{"compound": "CaB2HfO6", "space_group": "R-3c", "system": "-2.4% biaxial strain in the (0001) plane", "method": "WC", "theoretical energy gap [eV]": 5.08}
{"compound": "TiVPd2Si4", "space_group": "P4/mmm", "method": "r2SCAN meta-GGA", "frequency of the lowest Γ-point optical mode (negative values denote imaginary frequencies) [cm⁻¹]": 77.66}
{"compound": "Nb5Ir", "space_group": "P2/m", "method": "optB88-vdW", "near-Fermi-level density of states (DOS, window half-width ≈ 0.4 eV) [states/eV per atom]": 0.797}
{"compound": "V3Ta2WC6", "space_group": "P4mm", "method": "OFR2", "ΔE_f [eV per atom]": -0.48}
{"compound": "AlIn3P2AsSb", "space_group": "P1", "method": "HSE06 hybrid DFT", "mean bond length at the Al site for 4-fold coordination [Å]": 2.479}
{"compound": "NiPdAg2O4", "space_group": "P2/m", "method": "optPBE-vdW", "V/N [Å3/atom]": 13.1}
{"compound": "RuB2-type OsB2", "system": "-2% biaxial strain parallel to (001)", "method": "TPSS", "V/N [Å3/atom]": 8.9, "measured": "unstrained OsB2 (Pmmn): volume = 9.18 Å³/atom (diffraction)"}
{"compound": "KSrSb", "space_group": "P4/nmm", "method": "DFT (PBEsol)", "ΔE_f [eV per atom]": -0.74}